PtRb2Si2 (P-3m1) by SevenNet-l3i5+D3(BJ) (machine-learned potential) -> atomic volume 39.2 Å³/atom
cadmoselite (cadmium(II) selenide), at 3 gigapascals by PET-OMAD-S (machine-learned potential) -> atomic volume 26.7 Å³/atom; vs measured: CdSe (P63mc) at ambient pressure: volume 28.05 Å³/atom (diffraction)